First-principles data

Within r2SCAN, La2N (P-3m1, #164) is found to have a volume of 26.5 A^3/atom.
Within PBEsol, alpha-germanium(II) telluride (+1% axial strain along [1-100] at fixed cross-section) (remark: without LO-TO splitting) is found to have a highest Γ-point phonon frequency of 120 1/cm. As measured, unstrained GeTe (rhombohedral ferroelectric, R3m) has a highest zone-centre phonon of 127 cm⁻¹ (Raman scattering).
TaVC (P31m) was studied in PBEsol, where its B0 equals 271 GPa.
Ba3OSe2 (P-3m1, #164) was studied in r2SCAN, where its me* equals 0.45 m₀.
Within r2SCAN, BiGaO3 (Pcca) (-0.75% biaxial strain in the (010) plane) (remark: without LO-TO splitting) is found to have a highest Γ-point phonon frequency of 742 1/cm.
Mg8Cu2AlZn (P422, #89) (+1% uniaxial deformation along [001]) was studied in LDA, where its theoretical E_gap equals 0.00 eV.
Within SevenNet-l3i5 (machine-learned potential), Mn2AlGe (I4mm, #107) (remark: without LO-TO splitting) is found to have a highest Γ-point phonon frequency of 419 1/cm.
Within HSE06, Hf2TiInC (P4/mmm) is found to have a volume of 17.2 A^3/atom.